Calculated properties

At the AM05 level, Ga$_2$F$_3$ [#12] (remark: doubtful) shows a hole mass (harmonic mean over directions) of 2.340 m_e.

At the HSE06 level, PdCaCl$_4$ [#140] (fixed CaCuCl$_4$ cell) shows a calculated band gap of 2.37 eV.

At the LDA level, SnLi$_2$GeTe$_4$ [#8] shows an energy of formation of -0.41 eV per atom.

At the HSE06 level, Al$_5$Nb [#155] shows a lowest optical phonon at the zone centre (negative if imaginary) of 156.4 cm⁻¹.

At the r²SCAN level, In$_3$Co [#136] (-1.6% (100) biaxial strain) shows a lattice constant c of 6.965 Å, a density of 8.327 g/cm³, a mean distance to the nearest neighbour of 2.580 Å, a shortest distance from In to its first shell of neighbours of 2.565 Å, a longest distance from In to its first shell of neighbours of 2.714 Å and a strain normal to the (100) plane of 1.179 %. Experiment gives unstrained In3Co (P42/mnm) a = 6.828, c = 7.091 Å (single crystal, single-crystal XRD).

At the MACE-MPA-0 (machine-learned potential) level, InZr$_2$C MAX phase [#194] shows a shear modulus (Hill average) of 71.75 GPa, a Young's modulus (Hill average) of 180.9 GPa, an elastic constant C11 of 226.3 GPa, an elastic constant C12 of 86.09 GPa, an elastic constant C13 of 72.16 GPa and an elastic constant C33 of 221.4 GPa.

According to MACE-MPA-0 (machine-learned potential), SnMnCl$_6$ [#149] (remark: not the ground state) has an energy of formation of -1.06 eV per atom.

According to LDA, silver aluminium oxide (AgAlO$_2$) [#194] has a calculated band gap of 1.52 eV. When AgAlO2 (Pna21) is measured, the band gap is 2.83 eV.

According to r²SCAN, GaIn$_5$Sb$_5$As [#156] (-0.75% (0001) biaxial strain) has a volume of 32.7 Å³ per atom.

At the r2SCAN+D3(BJ) level, S [P21/c] (at 4 GPa) shows a lattice constant a of 9.225 Å, a lattice constant c of 8.598 Å, a density of 2.621 g/cm³, a mean distance to the nearest neighbour of 2.000 Å, a shortest distance from S to its first shell of neighbours of 1.973 Å and a longest distance from S to its first shell of neighbours of 2.167 Å. Measurements on S (P21/c) find a = 9.68, b = 7.641, c = 9.409 Å (163 K, X-ray structure analysis, on the paper's own axes). Measurements on S (monoclinic, P21/c) at ambient pressure find a density of 2 g/cm³ (298 K).

According to SevenNet-0+D3(BJ) (machine-learned potential), CAl$_4$I$_6$O [#160] (remark: without LO-TO splitting) has a top optical phonon of 2075 cm⁻¹.

According to MACE-MPA-0 (machine-learned potential), PtMn$_4$TaC$_2$ [#71] has a shear modulus (Hill average) of 92.58 GPa, a Young's modulus (Hill average) of 240.3 GPa, a Poisson's ratio (Hill average) of 0.298, a longitudinal speed of sound in a polycrystal of 5.250 km/s, a transverse speed of sound in a polycrystal of 2.818 km/s and an elastic Debye temperature of 420.8 K.

At the LDA level, tantalum(III) nitride (TaN) [#189] (under +3.6% shear between [1-100] and [11-20]) shows a density of states within about 0.2 eV of the Fermi level of 0.108 states/eV per atom.

At the evGW@r2SCAN level, Ga$_2$AlIn$_5$PAs$_7$ [#6] (ε$_{biax}$ = -4.5% in the (100) plane, all other strains zero) shows a calculated band gap of 1.22 eV.

At the PET-OMat-S (machine-learned potential) level, Ni$_2$CoMoSi$_5$ [#44] shows a volume of 13.6 Å³ per atom.

At the vdW-DF-cx level, FePt2Co [Pmmm] shows a volume of 13.4 Å³ per atom.